{"compound": "Ca3PCl3", "space_group": "Pm-3m", "method": "PBEsol+D3(BJ)", "remark": "doubtful: it includes the strain energy of another functional's geometry", "E_form [eV/atom]": -2.14}
{"compound": "AgAlNiPt", "space_group": "F-43m", "method": "AM05", "E_form [eV/atom]": -0.34}
{"compound": "Cu₂HfSb₄Sr", "space_group": "P4mm", "method": "PW91", "E_form [eV/atom]": -0.36}
{"compound": "AgNiP₂Sr", "space_group": "I-4m2", "method": "DFT (PBE)", "remark": "doubtful: it includes the strain energy of another functional's geometry", "E_form [eV/atom]": -0.50}
{"compound": "Sn3BrI5", "space_group": "P3m1", "method": "rVV10", "E_form [eV/atom]": -0.91}
{"compound": "As₂Pt", "space_group": "C2/c", "method": "DFT-LDA", "E_form [eV/atom]": -0.34, "experiment": "As2Pt (Pa-3): formation enthalpy -176 kJ/mol (give or take 0.051, at 298 K, from decomposition pressures by torsion effusion)"}
{"compound": "V6SbN2", "space_group": "P312", "method": "r2SCAN meta-GGA", "remark": "doubtful: it includes the strain energy of another functional's geometry", "E_form [eV/atom]": -0.31}
{"compound": "CuNiO₂", "space_group": "Pmmm", "method": "DFT-LDA", "remark": "doubtful: it includes the strain energy of another functional's geometry", "E_form [eV/atom]": -0.78}
{"compound": "Mg₃O₄Zn", "space_group": "C2/m", "method": "DFT (PBEsol)", "E_form [eV/atom]": -2.47}
{"compound": "Ba2TiPbO6", "space_group": "Fm-3m", "method": "optB88-vdW", "E_form [eV/atom]": -2.75}
{"compound": "S₄SnW", "space_group": "Pmn2₁", "method": "DFT-LDA", "remark": "doubtful: it includes the strain energy of another functional's geometry", "E_form [eV/atom]": -0.54}
{"compound": "C₄NbTa₃", "space_group": "Pmmm", "method": "r2SCAN meta-GGA", "E_form [eV/atom]": -0.72}